Calculated properties

Within BLYP, a hexagonal ZrWN<sub>2</sub>(11-20) slab in P-6m2, no. 187 (d<sub>slab</sub> = 7.3 Å) is found to have a calculated E<sub>gap</sub> of 0.00 eV.
The (010) surface of HfPtSi2 in Pmc21 (20.4 Å film) was studied in DFT-LDA, where its calculated E<sub>gap</sub> equals 0.00 eV.
Within PBEsol+U, rhombohedral SrTiO<sub>3</sub> in R3m, no. 160 (remark: doubtful: this method may have relaxed the cell to another structure than the given one) is found to have a calculated E<sub>gap</sub> of 2.10 eV. Experimentally, SrTiO3 (perovskite) has a band gap of 3.2 eV (indirect, approximate).
Within DFT (PBEsol), orthorhombic ZrTiO<sub>4</sub> in Pmc2<sub>1</sub>, no. 26 is found to have a calculated E<sub>gap</sub> of 2.76 eV. Experiment gives ZrTiO4 (alloy, Pbcn) a band gap of 3.65 eV (diffuse reflectance at room temperature).
A (11-20) film of Cd2PCl (about 9 Å thick (on the ordered crystal's own axes)) was studied in DFT (PBEsol), where its calculated E<sub>gap</sub> equals 0.89 eV.
Within r2SCAN+D3(BJ), a 2D form of triclinic Sn<sub>3</sub>Se<sub>2</sub>S<sub>4</sub> in P-1, no. 2 (2 monolayers) is found to have a calculated E<sub>gap</sub> of 1.57 eV.
trigonal Ga<sub>2</sub>PAs in P3m1, no. 156 was studied in HSE06@PBE, where its calculated E<sub>gap</sub> equals 1.62 eV. Experimentally, GaP0.5As0.5 (alloy, F-43m) has a band gap of 2.05 eV.
orthorhombic TaMoIr<sub>2</sub>Si<sub>2</sub> in Pmc2<sub>1</sub>, no. 26 was studied in DFT (PBE), where its calculated E<sub>gap</sub> equals 0.00 eV.
Within DFT-LDA, triclinic Hf<sub>4</sub>S<sub>4</sub>Te<sub>3</sub>Se in P1, no. 1 is found to have a calculated E<sub>gap</sub> of 0.00 eV.
Within DFT (PBEsol), a monoclinic Re<sub>2</sub>SiGe(001) slab in P2<sub>1</sub>, no. 4 (d<sub>slab</sub> = 9.7 Å) is found to have a calculated E<sub>gap</sub> of 0.00 eV.
a monoclinic Ga<sub>3</sub>AlP<sub>2</sub>As<sub>2</sub>(010) slab in Cm, no. 8 (d<sub>slab</sub> = 9.9 Å) was studied in DFT (PBE), where its calculated E<sub>gap</sub> equals 0.91 eV.
A sheet of Hf4SeS3Te4 in P3m1 (1 layer) was studied in PBE+D3(BJ), where its calculated E<sub>gap</sub> equals 0.00 eV.
a monoclinic PtNiGeSi(010) slab in P2<sub>1</sub>/m, no. 11 (d<sub>slab</sub> = 7.0 Å) was studied in DFT (PBEsol), where its calculated E<sub>gap</sub> equals 0.00 eV.
Within HSE06@PBE, the (010) surface of HfZrO4 in P21/m (3.6 Å film) is found to have a calculated E<sub>gap</sub> of 5.58 eV.
orthorhombic Ca<sub>3</sub>MgF<sub>8</sub> in Immm, no. 71 was studied in HSE06@PBE, where its calculated E<sub>gap</sub> equals 8.83 eV.
a trigonal InAlSb<sub>2</sub>(11-20) slab in P3m1, no. 156 (d<sub>slab</sub> = 4.5 Å) was studied in HSE06@PBE, where its calculated E<sub>gap</sub> equals 1.99 eV.
Within HSE06@PBE, a rhombohedral Sr<sub>2</sub>OS(11-20) slab in R-3m, no. 166 (d<sub>slab</sub> = 4.0 Å) is found to have a calculated E<sub>gap</sub> of 3.22 eV.
Within revPBE, 1T-HfSe<sub>2</sub> is found to have a calculated E<sub>gap</sub> of 0.37 eV. Experimentally, it has a band gap of 1.13 eV (CdI2 type, indirect, optical absorption).
Within DFT (PBEsol), a tetragonal NbTaC<sub>2</sub>(110) slab in P4/mmm, no. 123 (d<sub>slab</sub> = 4.5 Å) is found to have a calculated E<sub>gap</sub> of 0.00 eV.
an orthorhombic PtNiSi<sub>2</sub>(010) slab in Pmn2<sub>1</sub>, no. 31 (d<sub>slab</sub> = 16.2 Å) was studied in DFT (PBE), where its calculated E<sub>gap</sub> equals 0.00 eV.
Within HSE03, a tetragonal TiSnO<sub>4</sub>(100) slab in I-4m2, no. 119 (d<sub>slab</sub> = 5.7 Å) is found to have a calculated E<sub>gap</sub> of 3.56 eV.
rhombohedral TiZrNTe<sub>2</sub> in R3m, no. 160 was studied in r2SCAN meta-GGA, where its calculated E<sub>gap</sub> equals 0.00 eV.
CsPbBrCl<sub>2</sub> perovskite in P4/mmm, no. 123 was studied in WC, where its calculated E<sub>gap</sub> equals 1.60 eV. Measurements on CsPbBrCl2 (alloy, Pnma) find a band gap of 2.88 eV.
Within r2SCAN meta-GGA, orthorhombic ScVSn<sub>2</sub> in Pmn2<sub>1</sub>, no. 31 is found to have a calculated E<sub>gap</sub> of 0.00 eV.